DFT results

r2SCAN+U predicts that Cs₂HgFeF₆ (Fm-3m) has a ΔEf of -2.5 eV per atom. r²SCAN gives LiLuPtGa (F-43m) a magnetic moment per atom of 0.0 μB/atom. When AlBO3 (R-3c) is measured, the bulk modulus is 207.2 GPa (synchrotron powder XRD in a diamond anvil cell at room temperature). r²SCAN predicts that calcite-type AlBO₃ (R-3c) has an incompressibility of 227 GPa. Measurements on EuAgSb (P63/mmc) find a volume of 27.03 Å³/atom (diffraction). r²SCAN predicts that EuAgSb (P6₃/mmc) has an average volume per atom of 27 A^3/atom. PBEsol+DMFT at 600 K with a fixed double counting, paramagnetic gives VSb₂ (I4/mcm) (double counting: fixed, kelvin: 600) a DMFT spectral gap in the paramagnetic state of 0.0 eV, a DMFT mass enhancement of 1.8, a Sommerfeld coefficient γ per formula unit from DMFT of 16.7 mJ/(mol K²), a largest screened local moment along one axis from paramagnetic DMFT of 1.0 μ_B and a largest instantaneous local magnetic moment along one axis from DMFT of 2.17 μ_B. r2SCAN+rVV10 gives Cs2SnI6 (Fm-3m) a magnetic moment per atom of 0.0 μB/atom. In experiments on NiSO4 (Cmcm), the density is 4.01 g/cm³ (orthorhombic (I), X-ray density, X-ray diffraction). PBE gives NiSO₄ (Cmcm) a ρ of 3.85 g/cc, a formation energy ΔEcp relative to the most competing phases of -88 meV/atom and a cohesive energy of 4.48 eV per atom. r2SCAN+rVV10 predicts that RbRu₃O₅N (P2₁/m) has a magnetic moment per atom of 0.0 μB/atom. r2SCAN+rVV10 gives Lu2ZnP2S (R3m) a shear modulus G of 52 GPa and an elastic modulus of 130 GPa. r2SCAN0 predicts that Fr2KYCl6 (I4/m) has a calculated smallest direct gap of 7.52 eV, a ρ of 3.71 g/cc and a formation energy ΔEcp relative to the most competing phases of -29 meV/atom. r2SCAN+U gives UO₂Cl₂ (R-3) a calculated smallest direct gap of 2.99 eV. HSE06 predicts that LiFe(O₂)₂ (P4₂/n) has a magnetic moment per atom of 0.0 μB/atom. As measured, NaMnCl3 (R-3) has a volume of 23.36 Å³/atom (diffraction). r²SCAN predicts that NaMnCl₃ (Pnma) has an average volume per atom of 22 A^3/atom. r2SCAN+D4 gives Ge2TeSe (Pmc21) a magnetic moment per atom of 0.0 μB/atom. Measurements on CoCl2·2H2O (C2/m) find a formation enthalpy of -220.6 kcal/mol for CoCl2(H2O)2 (298.15 K). r²SCAN gives CoCl₂·2H₂O (C2/m) a ΔEf of -1.1 eV per atom. r²SCAN gives BaVN₂ (P4/nmm) a ρ of 5.80 g/cc.